DFT results

crystal, space group, system, functional, remark, ω_max(Γ) [cm⁻¹], measured
In3Ga2AlSb6 (indium gallium aluminum antimonide), P3m1, -, PET-MAD-S 1.6 (machine-learned potential), without LO-TO splitting, 313, -
Ga2PN, P4/mmm, -1.2% biaxial strain in the (001) plane, HSE06, without LO-TO splitting, 369, -
Cd3SnSe2Te2, Fmm2, -, PBEsol, without LO-TO splitting, 144, -
BiYF6 (bismuth yttrium fluoride), Fm-3m, -, r2SCAN+D3(BJ)-ATM, without LO-TO splitting, 576, -
LiO (lithium oxide), P42/mnm, -, PET-OMat-S (machine-learned potential), without LO-TO splitting, 841, "LiO (P63/mmc): highest zone-centre phonon = 790 cm⁻¹ (powder, Raman)"
HgP2 (mercury phosphide), I4122, -, PBEsol, without LO-TO splitting, 450, -
Rb2TlInO4 (rubidium thallium indium oxide), P2/m, (010) in-plane biaxial strain of +2%, r2SCAN, without LO-TO splitting, 456, -
Sr2Mg2SiGe, P4mm, [110] axis strained uniaxially by -2.25%, PET-OMAD-S (machine-learned potential), without LO-TO splitting, 291, -
SnGeSi4, Imm2, -, PBEsol, without LO-TO splitting, 457, -
SrZrF6, Cmme, -, r2SCAN+D3(BJ), without LO-TO splitting, 576, -
LaPtGe2Si, I4mm, -, PBEsol, without LO-TO splitting, 371, -
CdHgZn2Se4 (cadmium mercury zinc selenide), Amm2, -, PBEsol, without LO-TO splitting, 203, -
Na2TeBr4I2, C2/m, -, r2SCAN, without LO-TO splitting, 184, -
rock-salt YN, Fm-3m, "+1.5% biaxial strain in the (001) plane, other dimensions held", r2SCAN, without LO-TO splitting, 217, -
Ca-La-Pd-Zn compound CaLaPdZn2, Imm2, (100) in-plane biaxial strain of +1.2%, SevenNet-l3i5 (machine-learned potential), without LO-TO splitting, 203, -
AcF2I, P-3m1, "[1-100] axis strained by -2.4%, remaining dimensions unchanged", r2SCAN+D3(BJ), without LO-TO splitting, 353, -